formula  space group  case  method  result
rhombohedral Np2LuCeO6  R3  -  r²SCAN  enthalpy of formation -3.51 eV atom⁻¹
monoclinic Sr3TeS2  C2/m  -  r²SCAN  volume 30.8 A^3/atom
SmZnSb2  P4/nmm  -  the Hubbard-I limit (on PBEsol, with multiplets scaled to measurement)  E(empty 4f) − EF 0.30 eV; valency of the lanthanide ion within Hubbard-I 3
Hg6B8O15  C2/c  -  r2SCAN+rVV10  ρ 6.49 g cm⁻³; energy above the lowest-energy combination of other phases 35 meV per atom; E_coh per atom 5.23 eV atom⁻¹
tetragonal MnAgK2Cl6  I4/m  -  r2SCAN+U  ρ 3.00 g cm⁻³; energy above the lowest-energy combination of other phases 3 meV per atom; DOS(EF) 0.12 per eV per atom
tetragonal FeNiRb2Cl6  P4/mmm  -  r2SCAN+U+rVV10  volume 23.4 A^3/atom
tetragonal Ni2Sc2GeTe  P-4m2  -  GGA-PBE  theoretical smallest direct band-gap energy Eg,dir 0.17 eV
orthorhombic CuNi3Ti4  Pmm2  -  r²SCAN  net magnetization 0.00 Bohr magnetons per atom
triclinic Cr2MnO6  P-1  -  r2SCAN+U  enthalpy of formation -1.96 eV atom⁻¹
Cs2NaIrF6  Fm-3m  -  r²SCAN  volume 16.7 A^3/atom
orthorhombic LuPbKF6  Cmc21  -  GGA-PBE  theoretical band gap 5.23 eV
orthorhombic AlCa3N3  Cmcm  no spin  r²SCAN  enthalpy of formation -1.11 eV atom⁻¹